HSE06 run on Rb2MgCl2I2 (space group I4/mmm) finished: mean atomic volume = 34.8 Å³ per atom
rVV10 run on Mg3Sn5O8 (space group P4mm, no. 99) finished: mean atomic volume = 17.3 Å³ per atom
r2SCAN run on NaAgGaAlO4 (space group I-4, no. 82) finished: mean atomic volume = 12.9 Å³ per atom
SevenNet-0 (machine-learned potential) run on karrooite (MgTi2O5) (space group Cmcm, no. 63) finished: mean atomic volume = 11.7 Å³ per atom; vs lab value: volume = 11.37 Å³/atom (diffraction)
r2SCAN run on La4PS3 (space group I4/mmm, no. 139) finished: mean atomic volume = 26.1 Å³ per atom
EAM (force field) run on Au3Cu (space group Cmmm, no. 65) finished: mean atomic volume = 15.7 Å³ per atom; vs lab value: Au3Cu (Pm-3m): volume = 17.07 Å³/atom (diffraction)
PET-OMat-S (machine-learned potential) run on Ti6CoRu7Al2 (space group C2, no. 5) finished: mean atomic volume = 14.2 Å³ per atom
PBEsol run on Ag2SnSe2Te (space group Cmc21) finished: mean atomic volume = 28.7 Å³ per atom
MACE-MPA-0 (machine-learned potential) run on La3AlGa4SnO14 (space group P3, no. 143) finished: mean atomic volume = 13.6 Å³ per atom
r2SCAN run on Sn2SiGe3 (space group I-4m2, no. 119) finished: mean atomic volume = 26.1 Å³ per atom
PBEsol run on Fe2RuIr8 (space group C2/m, no. 12) (remark: not the ground state) finished: mean atomic volume = 13.5 Å³ per atom
SevenNet-0 (machine-learned potential) run on Mg3Pt7 (space group C2/m) finished: mean atomic volume = 15.7 Å³ per atom
PBEsol run on La3Pd2Sn4 (space group C2/m, no. 12) finished: mean atomic volume = 25.7 Å³ per atom
MACE-MPA-0 (machine-learned potential) run on CrPdAs (space group Pnma) finished: mean atomic volume = 15.8 Å³ per atom
SevenNet-l3i5+D3(BJ) (machine-learned potential) run on Sr3Nb2O8 (space group R-3m) finished: mean atomic volume = 15.9 Å³ per atom
r2SCAN run on Nb8Co (space group I4/mmm, no. 139) finished: mean atomic volume = 17.1 Å³ per atom
PBEsol run on Y4Ga2Sn3Ge (space group Cm, no. 8) finished: mean atomic volume = 23.8 Å³ per atom
r2SCAN run on CaZrO3 (space group Cmcm) finished: mean atomic volume = 12.6 Å³ per atom; vs lab value: CaZrO3 (Pm-3m): volume = 12.99 Å³/atom (diffraction)
r2SCAN run on Pb4Ti2ZrSnO12 (space group Fmm2, no. 42) finished: mean atomic volume = 13.5 Å³ per atom
r2SCAN run on Na3BaSr2AsSb2 (space group Amm2, no. 38) finished: mean atomic volume = 31.6 Å³ per atom
MACE-MPA-0 (machine-learned potential) run on Au6Cu5 (space group Immm, no. 71) finished: mean atomic volume = 15.9 Å³ per atom
PBEsol run on Ti4Fe2As3 (space group Amm2, no. 38) finished: mean atomic volume = 13.9 Å³ per atom
PBEsol run on RuPd3Ge4 (space group Pm, no. 6) finished: mean atomic volume = 15.4 Å³ per atom
PBEsol run on ScHf2NiCu2Al3 (space group Amm2, no. 38) finished: mean atomic volume = 15.7 Å³ per atom
r2SCAN run on Ba2Ca2Sn2As3P (space group Cm, no. 8) finished: mean atomic volume = 30.1 Å³ per atom
r2SCAN run on Hf2ZrCo (space group Cmc21) finished: mean atomic volume = 19.3 Å³ per atom
HISS run on Sc2Se2Te (space group Immm, no. 71) finished: mean atomic volume = 27.0 Å³ per atom
r2SCAN run on Ca2Ag7AuP4 (space group Pm, no. 6) finished: mean atomic volume = 18.7 Å³ per atom
r2SCAN run on Ba4TeSI2 (space group Cmmm) finished: mean atomic volume = 39.9 Å³ per atom
HSE06 run on Mg3HgTeSe3 (space group R3m, no. 160) finished: mean atomic volume = 28.7 Å³ per atom
PBEsol run on Cs2AgBiI6 (space group Fm-3m, no. 225) finished: mean atomic volume = 42.5 Å³ per atom
SevenNet-l3i5 (machine-learned potential) run on A15 Nb3Al finished: mean atomic volume = 17.7 Å³ per atom